{"compound": "Mn₂Mo₃O₈", "space_group": "R3m", "method": "r2SCAN+U+rVV10", "volume [Å^3/atom]": 11.8, "observed": "Mn2Mo3O8 (P63mc): volume = 11.48 Å³/atom (293 K, diffraction)"}
{"compound": "CsI", "space_group": "Fm-3m", "method": "PBE", "volume [Å^3/atom]": 60.6, "observed": "CsI (Pm-3m): volume = 47.62 Å³/atom (diffraction)"}
{"compound": "NaAlTe2", "space_group": "Pna21", "method": "HSEsol", "volume [Å^3/atom]": 33.6}
{"compound": "NaCl-type ErS", "method": "r2SCAN", "volume [Å^3/atom]": 20.1, "observed": "volume = 20.15 Å³/atom (diffraction)"}
{"compound": "CeN₂Sr", "space_group": "R3m", "method": "r2SCAN", "volume [Å^3/atom]": 17.4, "observed": "CeN2Sr (R-3m): volume = 17.00 Å³/atom (diffraction)"}
{"compound": "NbS2Cl2", "space_group": "C2/m", "method": "HSEsol", "volume [Å^3/atom]": 23.1, "observed": "volume = 21.75 Å³/atom (diffraction)"}
{"compound": "Cs₂Li₂S₄Ti", "space_group": "C222", "method": "r2SCANh", "volume [Å^3/atom]": 27.6}
{"compound": "HfO₄RbSc", "space_group": "P2₁/m", "method": "HSE06", "volume [Å^3/atom]": 16.9}